Calculated properties

V4NbN5 [R-3m] by GFN1-xTB (tight binding) -> B_0 188 GPa
GaBPSb [R3m] by PET-OMAD-S (machine-learned potential) -> B_0 87 GPa
W2MoGe2Si4 [Cm] by PET-OMAD-S (machine-learned potential) -> B_0 200 GPa
RuFe2Pt [P4/mmm] by PET-OMat-S (machine-learned potential) -> B_0 154 GPa
PbMgSSe [P4/mmm] by PET-OMat-S (machine-learned potential) -> B_0 54 GPa
YSb [Fm-3m], in the YAs lattice by PET-OMat-S (machine-learned potential) -> B_0 120 GPa; vs lab value: unstrained YSb (NaCl type, Fm-3m): bulk modulus = 66 GPa
Ru6PdNiSi4 [Pm] by MACE-MPA-0 (machine-learned potential) -> B_0 253 GPa
RbSrBr2I [P4/mmm] by PET-OMAD-S (machine-learned potential) -> B_0 16 GPa
Pd3Hg [Pm-3m] by r2SCAN+rVV10 -> B_0 167 GPa
RuNiSi2 [P2_1] by DFT (PBEsol) -> B_0 232 GPa
Ge2ZrSnO6 [P4/mmm] by DFT-LDA -> B_0 182 GPa
ErCoAuB2 [I-4m2] by MACE-MPA-0 (machine-learned potential) -> B_0 164 GPa
A15 Ta3Ge by DFT (r2SCAN) -> B_0 201 GPa
cubic perovskite PbTiO3, starting from the Pm-3m structure by DFT (PBE) -> B_0 173 GPa; vs lab value: PbTiO3 (tetragonal perovskite, P4mm): bulk modulus = 85.7 GPa (X-ray diffraction)
ZnGeTe2 [P4/mmm] by PET-OMat-S (machine-learned potential) -> B_0 46 GPa
ordered Mg0.4Hg0.6Se [Imm2] by SevenNet-l3i5 (machine-learned potential) -> B_0 42 GPa
ordered Si0.5Ge0.5 [P6_3/mmc] by optB88-vdW -> B_0 60 GPa
WP [I4_1md] by DFT (PBEsol) -> B_0 261 GPa
MgZnSi2O6 [R3] by DFT (PBEsol) -> B_0 199 GPa
ordered Sn0.1Ge0.9 [Imm2] by GFN1-xTB (tight binding) -> B_0 69 GPa
Co2PBi [P-6m2] by PET-OMat-S (machine-learned potential) -> B_0 106 GPa
ordered AlAs0.2Sb0.8 [R3m] by PET-OMAD-S (machine-learned potential) -> B_0 54 GPa
GeHfO4 [F-43m] by MACE-MPA-0 (machine-learned potential) -> B_0 93 GPa; vs lab value: GeHfO4 (I41/a): bulk modulus = 242 GPa (high-pressure angle-dispersive powder X-ray diffraction)
Ba2ZrSnO6 [P4/mmm] by SevenNet-l3i5 (machine-learned potential) -> B_0 145 GPa
HfTi2NbO8 [Imm2] by MACE-MPA-0 (machine-learned potential) -> B_0 167 GPa
GaAlWO6 [P-42_1m] by DFT (PBE) -> B_0 205 GPa
ordered Ga0.75In0.25N [Pm-3m] by DFT-LDA -> B_0 224 GPa
In2AlN3 [I-4m2] by DFT (PBE) -> B_0 143 GPa
wurtzite AlSb by DFT-LDA -> B_0 56 GPa; vs lab value: AlSb (F-43m): bulk modulus = 59.3 GPa (single crystal, 300 K)
wurtzite AlN [P63mc] by DFT (PBE) -> B_0 193 GPa; vs lab value: bulk modulus = 210 GPa (wurtzite, derived from measured elastic constants)
ordered Cd0.5Zn0.5S [R3m] by Stillinger-Weber (force field) -> B_0 79 GPa
TaAl [Cmmm] by PET-OMat-S (machine-learned potential) (remark: doubtful: it relaxed to a cell whose proportions differ from the given one's by over 8%) -> B_0 152 GPa